At the GGA-PBEsol level, the (11-20) surface of CdSnS2 (P63mc) (10.2 Å film) shows a surface energy per unit area of 0.21 J m-2. At the HSE level, the (11-20) surface of Ca2LaAg2Ge2 (R-3m) (9.1 Å film) shows a work function of 3.07 eV. At the r2SCAN+D3(BJ) level, the (10-10) surface of Li4BaBi2 (R-3m) (5.6 Å film) (remark: doubtful: the cells may differ in a second way, such as a distortion that only some of them made, so their differences needn't come from the stated change) shows an IP of 3.12 eV. According to r²SCAN, a vanadium atom occupying a Nb lattice site in NbPd2Al3 (P4/mmm) (1 in 4) has an energy of substitution of 0.45 eV. According to HSE, Mg2Ge2PSb2As (C2) has a V/N of 26.9 Å³/atom. According to HSE, neutral N on the C site in Hf3C2N (P-3m1) (54-atom cell) has a D(E) averaged from about 0.4 eV below to about 0.4 eV above EF of 0.133 states/eV per atom. According to GGA-PBEsol, Sr2Ir2GaGe (P4mm) has a V/N of 22.7 Å³/atom. At the r²SCAN level, a Be atom occupying an Ir lattice site in IrGe4 (P3_121) (1 in 6) shows a D(E) averaged from about 0.4 eV below to about 0.4 eV above EF of 0.262 states/eV per atom. At the GGA-PBEsol level, Cl substituting for Se (3-fold site) in Cs2BaCd2Se4 (C2/m) (1 in 12) (remark: doubtful: the moment doesn't fit the electron count, so bands are partly filled on this k-mesh) shows a total magnetization of the cell of 0.889 μB and a largest atomic spin magnetic moment of 0.136 μB. At the optB86b-vdW level, a sheet of MgPSe3 (R-3) (2 layers) shows an E_vac − E_CBM of 3.92 eV. At the GGA-PBEsol level, a neutral Y vacancy (site 1 of 2) in Y6SbTe3S2 (C2/m) (36-atom cell, from the pure elements) shows a formation enthalpy of 1.60 eV. At the HSE level, the (110) surface of Sn4BiTe5 (I4/m) (21.1 Å film) (remark: doubtful) shows a D(E) averaged from about 0.2 eV below to about 0.2 eV above EF of 0.368 states/eV per atom. At the HSE level, a Gd atom occupying a Ca lattice site in Ca2Ru2O7 (I4_1/amd) (1 in 8) (remark: doubtful: it includes the strain energy of another functional's geometry) shows an energy of substitution of -10.70 eV. According to r2SCAN+rVV10, W4Mo (I4/m) has a D(E) averaged from about 0.2 eV below to about 0.2 eV above EF of 0.433 states/eV per atom. At the r²SCAN level, a F atom occupying an O lattice site (site 4 of 4) in BaRuO4 (P2_1/c) (1 in 16) shows an energy of substitution of -0.84 eV. At the PET-OMat-S (machine-learned potential) level, Zr3NiIrPdAl3 (P-6) shows a V/N of 17.2 Å³/atom. At the PET-OMat-S (machine-learned potential) level, the neutral H vacancy in Rb2KCoH6 (Fm-3m) (40-atom cell, from the pure elements) shows a formation enthalpy of 1.21 eV. According to v2-sregTM, the (110) surface of AuAg8 (I4/mmm) (18.2 Å film) has a D(E) averaged from about 0.2 eV below to about 0.2 eV above EF of 0.262 states/eV per atom. At the PBEsol+DMFT level, the (001) surface of Cr4AlTe8 (F-43m) (5.5 Å film) shows a calculated bandgap energy of 0.00 eV. At the r²SCAN level, BaMg2AgGa (I4mm) shows a D(E) averaged from about 0.4 eV below to about 0.4 eV above EF of 0.613 states/eV per atom. At the EAM (force field) level, PtPd6Ag2 (C2/m) shows a VRH shear modulus G of 46.86 GPa, a Young's modulus (Voigt–Reuss–Hill average) of 128.3 GPa, a Poisson's ratio from the Hill-averaged bulk and shear moduli of 0.369, a longitudinal acoustic velocity (polycrystalline average) of 4.205 km/s, a transverse wave speed cT in a polycrystalline solid of 1.914 km/s and a ΘD (elastic) of 259.7 K. At the r²SCAN level, K3NbO2SeS (Cm) shows a hole effective mass (harmonic mean over directions) of 1.849 mₑ, a VRH shear modulus G of 8.62 GPa, a Young's modulus (Voigt–Reuss–Hill average) of 21.88 GPa, a Poisson's ratio from the Hill-averaged bulk and shear moduli of 0.270, a longitudinal acoustic velocity (polycrystalline average) of 3.244 km/s and a transverse wave speed cT in a polycrystalline solid of 1.821 km/s. According to GGA-PBEsol, Ge substituting for Al in SrAl2S4 (Cccm) (1 in 12) has a total magnetization of the cell of 0.999 μB and a largest atomic spin magnetic moment of 0.186 μB. According to PET-OMAD-S (machine-learned potential), Mg2CdZnS4 (Cm) has a ΔEf of -1.07 eV atom⁻¹. At the vdW-DF-C09 level, Bi substituting for Hf in HfS3 (P21/m) (1 in 8) (remark: doubtful: the moment doesn't fit the electron count, so bands are partly filled on this k-mesh) shows a total magnetization of the cell of 0.875 μB and a largest atomic spin magnetic moment of 0.151 μB. At the r2SCAN+D3(BJ)-ATM level, the (100) surface of In3AsSSe2 (Pmn2_1) (8.2 Å film) (remark: doubtful: it includes the strain energy of another functional's geometry) shows a surface energy per unit area of 0.46 J m-2. According to HSE, the (110) surface of Heusler NbNi2Sn (13.0 Å film) (remark: doubtful: it includes the strain energy of another functional's geometry) has a surface energy per unit area of 1.70 J m-2. According to vdW-DF3-opt1, PdW31 (Fm-3m) has a D(E) averaged from about 0.4 eV below to about 0.4 eV above EF of 0.545 states/eV per atom. According to r²SCAN, SrCd6Zn2Ag2 (Amm2) has a D(E) averaged from about 0.4 eV below to about 0.4 eV above EF of 0.365 states/eV per atom, a VRH shear modulus G of 17.60 GPa, a Young's modulus (Voigt–Reuss–Hill average) of 48.04 GPa, a Poisson's ratio from the Hill-averaged bulk and shear moduli of 0.365, a longitudinal acoustic velocity (polycrystalline average) of 3.276 km/s and a transverse wave speed cT in a polycrystalline solid of 1.511 km/s. At the HSE level, the (100) surface of FeCuO (P4/nmm) (11.3 Å film) (remark: not the ground state) shows a calculated bandgap energy of 0.00 eV. At the HSE level, NbW2Al (Immm) shows a V/N of 15.9 Å³/atom. At the HSE level, Cs2NaFeCl6 double perovskite (Fm-3m) shows a calculated bandgap energy of 3.12 eV. As measured, Cs2NaFeCl6 (Fm-3m) has an optical gap of 2.1 eV (roughly, at room temperature, by optical absorption and photoluminescence, on a single crystal).